Calculated properties

Q: What does PET-OMAD-S (machine-learned potential) give for GeSi3O8 (C2/m, No. 12) (remark: without LO-TO splitting)?
A: The highest optical phonon frequency at Γ is 885 cm⁻¹.

Q: What does PBEsol give for CdHgZn2S4 (R3m, No. 160) (remark: doubtful)?
A: The static dielectric constant is 12.0.

Task: estimate the r2SCAN result for Ba2SrPbTe4 (P2/m, No. 10).
Answer: static dielectric constant 21.4

Q: What does PET-OMAD-S (machine-learned potential) give for KLiMgTe2 (I-4m2, No. 119) (remark: without LO-TO splitting)?
A: The highest optical phonon frequency at Γ is 322 cm⁻¹.

Q: What does WC give for TiRh5 (Cmmm) (at 15 GPa)?
A: The N(E) within ~0.2 eV of E_F is 1.013 states/eV per atom.

Task: estimate the HISS result for Sr3VBiO8 (R3m).
Answer: effective mass of electrons 0.47 m₀

Q: What does HSE06 give for Hg5SeTe4 (Imm2, No. 44)?
A: The calculated electronic band gap is 0.00 eV.

Q: What does r2SCAN give for beta-PbO2 ((100) plane strained biaxially by -2.4%)?
A: The calculated E_g^dir is 0.420 eV.

Q: What does r2SCAN give for Pb2CdSnTe4 (R3m, No. 160) (ε_[0001] = -1%, uniaxial)?
A: The cell volume per atom is 32.3 Å^3/atom.

Q: What does PET-OMat-S (machine-learned potential) give for Ca2Zn3 (P-3m1, No. 164)?
A: The C44 is 13.73 GPa, the VRH Poisson's ratio is 0.252, the longitudinal sound velocity v_l (polycrystalline) is 3.743 km/s, the polycrystalline shear wave velocity is 2.156 km/s and the elastic Debye temperature θ_D is 239.0 K.

Task: estimate the LDA result for BaSrPt2Ni2 (Imm2, No. 44) (remark: doubtful: it includes the strain energy of another functional's geometry).
Answer: ΔE_mix vs. Imma SrPtNi and Imma BaPtNi 13.13 meV atom⁻¹

Q: What does BLYP give for VPt (Pm-3m, No. 221)?
A: The total magnetic moment per atom is 1.12 μ_B/atom.

Task: estimate the PBEsol+D4 result for CsRbLi2S2 (P4mm, No. 99) (remark: without LO-TO splitting).
Answer: highest optical phonon frequency at Γ 394 cm⁻¹

Task: estimate the PBEsol result for ZrNi2P2 (I4/mmm, No. 139) ((100) plane strained biaxially by +1%) (remark: without LO-TO splitting).
Answer: highest optical phonon frequency at Γ 420 cm⁻¹

Task: estimate the PBEsol+SOC result for Gd2MnNi2 (Immm).
Answer: N(E) within ~0.2 eV of E_F 0.987 states/eV per atom, maximum atom-resolved spin moment 6.918 μB and maximum absolute site-resolved orbital moment m_orb 0.019 μB

Task: estimate the PBE0+SOC result for NbIrSi (F-43m, No. 216).
Answer: cell volume per atom 17.1 Å^3/atom
Experimentally, NbIrSi (Pnma) has a volume of 14.76 Å³/atom (diffraction).

Task: estimate the PBEsol result for PdSiTe (F-43m, No. 216).
Answer: C44 9.94 GPa, Drude plasma energy ħω_p averaged over directions 2.338 eV, mean ρ_0 × λ over crystal directions 46.33 10⁻¹⁶ Ω m², VRH Poisson's ratio 0.431, longitudinal sound velocity v_l (polycrystalline) 4.165 km/s and polycrystalline shear wave velocity 1.452 km/s

Q: What does PBEsol give for Rb2CdGeSe4 (I-42m)?
A: The cell volume per atom is 28.7 Å^3/atom.

Task: estimate the HSE06+BSE result for MgS (Pmmn).
Answer: real part of the complex refractive index at 589 nm with excitonic effects 2.134
When MgS (Fm-3m) is measured, the refractive index is 2.268 (at 589 nm, 298 K).

Task: estimate the SOGGA result for Ba2SrMgZn2Se6 (C2/m, No. 12).
Answer: cell volume per atom 26.3 Å^3/atom

Q: What does r2SCAN give for VFeCoGe (F-43m, No. 216)?
A: The total magnetic moment per atom is 0.50 μ_B/atom.
As measured, VFeCoGe (alloy, Im-3m) has a saturation moment per atom of 0.4481 μB (100 K, magnetization isotherm to 3 T).

Task: estimate the OFR2 result for SrAuZnSi2 (I-4m2, No. 119).
Answer: cell volume per atom 18.9 Å^3/atom

Q: What does r2SCAN give for anti-CdI2-type Ti2O?
A: The ab-plane electron-phonon resistivity at 300 K is 27.68 μΩ-cm, the phonon-limited electrical resistivity ρ_c at 300 K is 12.37 μΩ-cm, the λ is 0.247 and the average distance an electron travels between collisions at 300 K is 8.352 nm.

Q: What does r²SCAN+D3(BJ) give for Lu2PbI2 (R-3m, No. 166)?
A: The formation energy from the elements is -1.25 eV per atom.